MgAg6Cl8 [Fm-3m], neutral Ag vacancy, 30-atom cell, from the pure elements by PBEsol -> energy of formation 0.15 eV
WPt2 intermetallic [Immm], tungsten-site niobium, 1 in 9 by PET-OMAD-S (machine-learned potential) -> ΔE_sub -1.15 eV
NbS4Sb [P3m1], niobium-site zirconium, 1 in 4 by PBE+D3(BJ) -> near-Fermi-level density of states (DOS, window half-width ≈ 0.4 eV) 0.526 states/eV per atom
vanadium niobium tantalum carbide V2NbTa2C5 [Immm], (010)-oriented surface, 4.4 Å film by PBE -> calculated band-gap energy 0.00 eV
epsilon-indium(II) selenide, nanosheet, 3 layers by MACE-MPA-0+D3(BJ) (machine-learned potential) -> energy of cleavage 0.28 J m⁻²
B2 HfCo [Pm-3m], (110) surface, 11.1 Å film by PBEsol (remark: doubtful) -> near-Fermi-level density of states (DOS, window half-width ≈ 0.2 eV) 0.771 states/eV per atom, maximum atom-resolved spin moment 0.000 μ_B
As7Ga2In6P [Pm], arsenic-site selenium (site 2 of 7), 1 in 14 by r2SCAN (remark: doubtful) -> ΔE_sub 0.10 eV
AlPO4 [I-4], (100) surface, 10.1 Å film by TPSS -> CBM depth below vacuum 4.16 eV
orthorhombic platinum monosilicide by LDA -> near-Fermi-level density of states (DOS, window half-width ≈ 0.4 eV) 0.245 states/eV per atom
1T-vanadium(IV) telluride by HSEsol -> net magnetic moment μ 0.45 μ_B/atom
barium iridium oxide Ba2IrO4 [I4/mmm], (001)-oriented surface, 19.6 Å film by PET-OMAD-S (machine-learned potential) -> specific surface energy 0.44 J m⁻²
sodium barium phosphide NaBaP [P-62m], (10-10)-oriented surface, 20.4 Å film by r2SCAN -> ionization potential (IP) 2.34 eV
(010) beta-NaFeO2-type magnesium silicon nitride surface, 16.2 Å film by HSE06@PBE -> ionization potential (IP) 6.42 eV
hafnium tantalum oxide HfTa2O6 [P-3m1], (11-20)-oriented surface, 7.2 Å film by PBEsol -> calculated direct gap Eg,dir 0.521 eV
GeO2 (germanium(IV) oxide) [P6_3/mmc] by SevenNet-0 (machine-learned potential) -> atomic volume 21.3 Å³/atom; vs experiment: GeO2 (P42/mnm): volume 9.21 Å³/atom (diffraction)
(110) body-centered cubic molybdenum surface, 17.9 Å film by PBE -> specific surface energy 2.82 J m⁻²; vs experiment: Mo (Im-3m): mean surface energy 1.96 J/m² (solid-vapor, at the melting point)
WTiO4 [Imm2], (100) surface, 6.0 Å film by revPBE -> ionization potential (IP) 3.67 eV
(100) ordered Si0.5Ge0.5 surface [Iba2], 6.8 Å film, hydrogen-capped by PBEsol -> excess energy per unit surface area vs. the bulk and free H2 molecules 0.227 J m⁻²
Ta2O5 (ditantalum pentoxide) [Cmmm], (010)-oriented surface, 19.5 Å film by PW91 -> ionization potential (IP) 5.65 eV
RhCo intermetallic [P-6m2], (11-20)-oriented surface, 8.0 Å film by PBEsol (remark: doubtful: it includes the strain energy of another functional's geometry) -> specific surface energy 2.70 J m⁻²
BiFSrTe2, neutral tellurium-on-bismuth antisite in a sheet, 20-atom cell by HSE06 (remark: doubtful: the k-mesh, or the interpolation on it, may be too coarse) -> WF 4.69 eV
ordered Zn0.25Cd0.75O [P-43m] by SevenNet-l3i5 (machine-learned potential) -> Hill shear modulus 22.48 GPa, VRH-averaged elastic modulus E 63.04 GPa, mixing enthalpy with respect to F-43m ZnO and F-43m CdO 13.54 meV per atom, isotropic Poisson ratio (VRH) 0.402, vL (polycrystal) 4.732 km/s, polycrystalline transverse sound velocity 1.917 km/s
YAlO3 [R32] by r2SCAN (remark: doubtful) -> hole eff. mass (directional harmonic avg.) 1.720 m_0
B20 NiSi [P213], Al substituting for Ni, 12.5% Al by r2SCAN -> unit-cell parameter a 4.565 angstrom, average of the 7 shortest interatomic distances from the doping site 2.601 angstrom, lattice volume change on a per-atom basis 6.460 %